Simulation summary

DFT-PBEsol gives Ti4AlC2P (P-6m2) a cell volume per atom of 13.0 Å3/atom.
vdW-DF3-opt2 predicts that TiSCl (Pmmn) has a density of 3.32 g/cm³, an energy above the lowest-energy combination of other phases of 14 meV per atom and a N(EF) of 0.51 per eV per atom.
DFT-r2SCAN predicts that BiO(IO3) (Pca21) has a net magnetization of 0.00 μB/atom.
r2SCAN+D4 gives BiSbSe2S (P3m1) a net magnetization of 0.00 μB/atom.
PBEsol, Reuss's bound at 300 K gives PdAg5CdIn (P4/mmm) a PBEsol Reuss bulk modulus KR at room temperature of 108 GPa.
DFT-PBEsol predicts that ordered Sr0.5Ca0.5ZrO3 (P42mc) has a net magnetization of 0.00 μB/atom.
DFT-HSE06 gives wurtzite-derived Zn2SbN3 (Cmc21) a theoretical direct band gap of 1.53 eV. In experiments on Zn2SbN3 (alloy, P63mc), the band gap is 1.55 eV (film, 4.25 K, near-band-edge photoluminescence).
r2SCAN+U predicts that Li3CrF6 (Fm-3m) has a net magnetization of 0.00 μB/atom.